Compound & Symmetry & System & Method & Theoretical band gap [eV] & experiment \\
\hline
CsCl-type YTl & - & - & DFT-r2SCAN & 0.0 & - \\
IrBa2O4 & I4/mmm & +0.5% biaxial strain in the (110) plane & LAK & 0.0 & IrBa2O4 (I4/mmm): band gap = 0.11 eV (film, 295 K, optical absorption edge) \\
Ga2Rb2SeTe3 & C2 & - & DFT-HSE06 & 2.2 & - \\
In2TlCsCl4 & P2/m & - & GW (G0W0 from HSE06) & 4.0 & - \\